Calculated properties

## CdSn3O4 (Pmm2)
TASK results
remark: doubtful: the gap is so narrow that the bands may be inverted
direction-averaged hole mass m<sub>h</sub> (harmonic mean): 0.390 mₑ

## Ca<sub>3</sub>Ag<sub>2</sub> (Immm)
PET-OMAD-S (machine-learned potential) results
softest optical mode frequency at q = 0 (negative if unstable): 56.15 cm^-1

## BaCu<sub>2</sub>SiS<sub>3</sub>Se (P1)
r²SCAN results
direction-averaged hole mass m<sub>h</sub> (harmonic mean): 0.902 mₑ

## Sc2ZrGaC (P4/mmm)
HISS results
calculated band gap: 0.0 eV

## Ti<sub>2</sub>Pt<sub>2</sub>PbSi (R3m)
GGA-PBEsol results
bulk modulus K: 151 GPa

## NaBa<sub>2</sub>TlI<sub>6</sub> (R3)
r²SCAN+D4 results
remark: doubtful
direction-averaged hole mass m<sub>h</sub> (harmonic mean): 4.837 mₑ

## ZrSSe (P3m1)
rev-vdW-DF2 results
calculated direct gap E<sub>g</sub>,dir: 1.224 eV

## In3Al2P5 (I-4m2), -2% biaxial strain in the (001) plane
HSE06 results
calculated direct gap E<sub>g</sub>,dir: 2.105 eV
experiment: In3Al2P5 (alloy, P63mc): band gap 2.23 eV (nanostructure, 300 K, photoluminescence)